{"formula": "HgMn3Te4", "sg": "P-3m1", "xc": "LDA", "calculated band gap [eV]": 0.00}
{"formula": "cubic Ba₂BiTaO₆", "expt.": "Ba2BiTaO6 (R-3): band gap 3.2 eV (film, 40 nm, optical absorption)", "xc": "HSE06@PBE", "calculated band gap [eV]": 3.89}
{"formula": "IrAgRuAl₉", "sg": "P4mm, tetragonal", "xc": "PBE", "calculated band gap [eV]": 0.00}
{"formula": "LuAl₃C₃", "sg": "P6₃/mmc, hexagonal", "case": "on the lattice of ScAl3C3", "xc": "PW91", "calculated band gap [eV]": 0.00}
{"formula": "ordered Sn₀.₅Si₀.₅C", "sg": "P-4m2, tetragonal", "case": "on the lattice of GeSiC2", "xc": "PBE", "calculated band gap [eV]": 1.11}
{"formula": "ordered NaTa₀.₅Nb₀.₅O₃", "sg": "R3, rhombohedral", "case": "+1% biaxial strain in the (0001) plane", "xc": "r2SCAN", "calculated band gap [eV]": 3.00}
{"formula": "ilmenite TiFeO₃", "case": "+3% biaxial strain in the (0001) plane, other dimensions held", "xc": "vdW-DF-C09", "calculated band gap [eV]": 0.00}
{"formula": "Nb₂TaCo₃", "sg": "Cm, monoclinic", "xc": "PBEsol", "calculated band gap [eV]": 0.00}
{"formula": "Mg₄Zn₃O₇", "sg": "Cm, monoclinic", "case": "-3% uniaxial strain along [001]", "xc": "PBEsol", "calculated band gap [eV]": 2.54}
{"formula": "ScTaO₄", "sg": "Cmc2₁, orthorhombic", "case": "-1.5% uniaxial strain along [010]", "xc": "PBE", "calculated band gap [eV]": 3.74}
{"formula": "BeAl2S4", "case": "sheet", "xc": "SCAN", "calculated band gap [eV]": 2.23}
{"formula": "CsTlCl₂", "sg": "P-3m1, trigonal", "case": "on the lattice of CsTlBr2", "xc": "PBE0@PBE", "calculated band gap [eV]": 5.35}